1. Mn₃SeO₆ in R3: RPBE theoretical bandgap energy 0.5 eV
2. Ta3NbO10 in Pm: PBE0@PBE theoretical bandgap energy 4.4 eV
3. AgBiAsI in Pmc2₁: PBEsol theoretical bandgap energy 0.0 eV
4. B2 RbCl, +3% biaxial strain in the (111) plane: HSE06 theoretical bandgap energy 5.9 eV [experiment: unstrained RbCl (rocksalt, Fm-3m): band gap 8.2 eV (80 K, direct, Γ15(3/2)-Γ1 interband threshold, optical absorption)]
5. NbMoN₂ (niobium molybdenum nitride) in P3̄m1: r²SCAN+rVV10 theoretical bandgap energy 0.0 eV
6. Zr₄S₅Se₃, two-dimensional crystal: HSE06 theoretical bandgap energy 1.4 eV
7. monoclinic AgO, -0.8% biaxial strain in the (001) plane: HSE06@PBE (remark: doubtful: the step to a band edge, which was taken from another method's bands, may not hold here) theoretical bandgap energy 0.6 eV [experiment: unstrained AgO (P21/c): band gap 1.0 eV (lower end of a quoted experimental range)]
8. TaNbN₂ (tantalum niobium nitride) in Imm2, +2.4% biaxial strain in the (001) plane, other dimensions held: PBEsol theoretical bandgap energy 0.0 eV